| Compound | Symmetry | Functional | G_iso [GPa] | Isotropic Young's modulus [GPa] | Poisson coefficient ν in the isotropic approximation | Elastic tensor component C11 [GPa] | Elastic tensor component C12 [GPa] | Elastic tensor component C13 [GPa] | lab value |
|---|---|---|---|---|---|---|---|---|---|
| cubic perovskite rubidium calcium fluoride | - | HSEsol | 29.6 | 75.4 | 0.272 | 121 | 22.1 | 22.1 | shear modulus 27.28 GPa (perovskite, 298 K, Hill average of measured single-crystal constants, ultrasonic pulse), Poisson's ratio 0.27 (perovskite, 298 K, Hill average of measured single-crystal constants, ultrasonic pulse) |
| Pb5Ge3O11 | P3 | r2SCAN+rVV10 | 24.5 | 61.3 | 0.250 | 70.4 | 25.0 | 20.1 | shear modulus 23.82 GPa (trigonal, single crystal, 298 K, Hill average of single-crystal constants, adiabatic, ultrasonic pulse), Poisson's ratio 0.249 (trigonal, single crystal, 298 K, Hill average of single-crystal constants, adiabatic, ultrasonic pulse), C11 67.8 GPa (298 K, ultrasonic pulse superposition), C12 25.7 GPa (298 K, ultrasonic), C13 17.9 GPa (298 K, ultrasonic pulse superposition) |
| nickelphosphide (trinickel phosphide) | - | revPBE+D3 | 72.7 | 196 | 0.351 | 295 | 192 | 173 | - |
| monoclinic magnesium tungstate | - | revPBE+D3 | 63.4 | 165 | 0.303 | 217 | 95.2 | 96.0 | - |
| calcite-type zinc carbonate | - | r²SCAN | 58.0 | 152 | 0.313 | 267 | 119 | 83.6 | - |
| orthoferrosilite (ferrous metasilicate) | - | r2SCAN+rVV10 | 54.4 | 138 | 0.273 | 167 | 74.6 | 45.1 | shear modulus 52 GPa (ferrosilite (orthorhombic pyroxene), single crystal, 298 K, isotropic average), Poisson's ratio 0.28 (295 K, Voigt-Reuss-Hill average of measured elastic constants) |
| Ti₂GeC MAX phase | - | MS2 | 119 | 289 | 0.217 | 314 | 81.9 | 106 | - |
| orthorhombic perovskite calcium zirconate | - | BLYP | 85.0 | 213 | 0.254 | 275 | 80.1 | 99.6 | Young's modulus 180 GPa (ceramic) |
| 2H-molybdenum diselenide | P6₃/mmc | PBE0 | 19.2 | 46.2 | 0.204 | 175 | 40.7 | 1.2 | C11 191 GPa (single crystal, micro-Brillouin light scattering), C12 49 GPa (single crystal, micro-Brillouin light scattering) |
| rhombohedral Bi2Se3 | R-3m | LAK | 15.8 | 39.8 | 0.255 | 74.7 | 21.4 | 13.9 | Bi2Se3 (rhombohedral, R-3m): Young's modulus 58.6 GPa (298 K, 360 nm polycrystalline (001)-oriented film on sapphire, nanoindentation) |
| pyrite-type PtSb2 | Pa-3 | SCAN | 73.5 | 184 | 0.253 | 256 | 58.6 | 58.6 | C11 260 GPa (pyrite, single crystal, 298 K, ultrasonic pulse-echo), C12 68 GPa (pyrite, single crystal, 298 K, ultrasonic pulse-echo) |
| hexagonal Re₂C | P6₃/mmc | vdW-DF3-opt2 | 272 | 668 | 0.231 | 740 | 231 | 211 | - |
| cubic ytterbium arsenide | Fm3̄m | PBE | 29.1 | 74.8 | 0.286 | 143 | 15.8 | 15.8 | C11 250.5 GPa (NaCl structure, single crystal, Brillouin scattering), C12 147.8 GPa (NaCl structure, single crystal, Brillouin scattering) |
| rutile manganese(II) fluoride | P4₂/mnm | r2SCAN0 | 31.7 | 86.0 | 0.357 | 113 | 92.0 | 80.6 | shear modulus 30 GPa (single crystal, Voigt-Reuss-Hill average of measured single-crystal constants), Poisson's ratio 0.346 (rutile, 298 K, Hill average from single-crystal elastic constants, ultrasonic pulse), C11 101.9 GPa (295 K, average of earlier room-temperature measurements), C12 78 GPa (rutile, single crystal, resonance frequency), C13 70.9 GPa (rutile, single crystal, ultrasonic light diffraction) |
| rock-salt RbCl | Fm-3m | r2SCAN+rVV10 | 8.69 | 22.6 | 0.298 | 46.5 | 4.6 | 4.6 | shear modulus 7.69 GPa (rock salt, 300 K, Hill average of single-crystal elastic constants, resonance), Young's modulus 19.73 GPa (NaCl structure, polycrystal, 298 K, Voigt-Reuss-Hill average of single-crystal constants, from single-crystal elastic constants), Poisson's ratio 0.296 (rock salt, 300 K, Hill average of single-crystal elastic constants, resonance), C11 36.1 GPa (single crystal, 300 K), C12 6.45 GPa (300 K) |
| monoclinic lithium azide | C2/m | AM05 | 11.0 | 29.5 | 0.338 | 54.7 | 17.1 | 10.1 | - |
| ZnTe | F-43m | LAK | 24.7 | 62.9 | 0.272 | 66.9 | 35.7 | 35.7 | shear modulus 23.5 GPa, Young's modulus 61.1 GPa, Poisson's ratio 0.3, C11 71.34 GPa (cubic, single crystal, 298 K), C12 40.9 GPa (cubic) |
| C15 Fe₂Zr | - | vdW-DF2 | 52.9 | 140 | 0.326 | 186 | 109 | 109 | shear modulus 75.6 GPa (C15 Laves, polycrystal, corrected for porosity, ultrasonic pulse-echo), Young's modulus 186 GPa (polycrystal, sound velocities), Poisson's ratio 0.26 (polycrystal, derived from the sound-velocity E and G of Okada et al.) |
| perovskite potassium magnesium fluoride | - | B3LYP | 46.0 | 114 | 0.237 | 131 | 42.9 | 42.9 | shear modulus 48.8 GPa, Poisson's ratio 0.234 (cubic perovskite, 298 K, Hill average of single-crystal elastic constants, ultrasonic pulse), C11 138.5 GPa (298 K, ultrasonic pulse superposition), C12 44.1 GPa (298 K, ultrasonic pulse superposition) |
| PdH | Fm-3m | rev-vdW-DF2 | 38.8 | 109 | 0.402 | 211 | 171 | 171 | - |
| chalcopyrite zinc germanium arsenide | - | B3LYP | 41.5 | 101 | 0.217 | 98.8 | 39.2 | 40.4 | - |
| RbTiO(PO4) | Pna21 | optB88-vdW | 51.8 | 129 | 0.249 | 159 | 42.8 | 47.5 | - |
| kosmochlor (CrNaSi₂O₆) | - | LAK | 81.8 | 205 | 0.251 | 237 | 97.2 | 61.5 | - |
| Mg2Pb | Fm-3m | optB88-vdW | 24.8 | 60.5 | 0.220 | 63.2 | 22.5 | 22.5 | shear modulus 28.3 GPa, Young's modulus 68.2 GPa, Poisson's ratio 0.21, C11 71.7 GPa, C12 22.1 GPa |